Calculated properties

At the SCAN level, NbSi2C3 (I-4m2) shows a density of states within about 0.2 eV of the Fermi level of 0.444 states/eV per atom.

According to HSE06, RbNa₂As (Fm3̄m, cubic) has a volume of 26.6 Å³/atom.

According to WC, ordered Sc₀.₂₅Ga₀.₂₅Al₀.₅N (Pmm2, orthorhombic) (remark: doubtful) has a hole mass (harmonic mean over directions) of 2.041 m_e.

According to PET-MAD-S 1.6+D3(BJ) (machine-learned potential), O3-LiCoO₂ has a mean lattice thermal conductivity at 300 K of 27.45 W/(m K), a lattice thermal conductivity across the c axis at 300 K of 37.38 W/(m K), a lattice thermal conductivity along the c axis at 300 K of 7.595 W/(m K) and a mean lattice thermal conductivity at 300 K with a single isotope of each element of 27.99 W/(m K). In the lab, it shows a thermal conductivity of 4 W/(m K) (polycrystal, 280 K, steady-state).

At the HSE06 level, YAgS₂ (C2/m, monoclinic) shows a mean distance from S to its 5 nearest neighbours of 2.700 Å.

According to HSE06, LaScIn₂O₆ (R3̄, rhombohedral) (on the lattice of LaAlIn2O6) has a lowest optical phonon at the zone centre (negative if imaginary) of 113.0 cm⁻¹.

At the r2SCAN level, Nb₃Ni₂ (I4/mmm, tetragonal) (remark: without LO-TO splitting) shows a top optical phonon of 236 cm-1.

At the PET-OMat-S (machine-learned potential) level, zinc-blende ZnS (F-43m) (+1% biaxial strain in the (111) plane) shows an energy relative to the unstrained cell of 1.817 meV/atom and a mean in-plane stress, positive in tension of 1.430 GPa.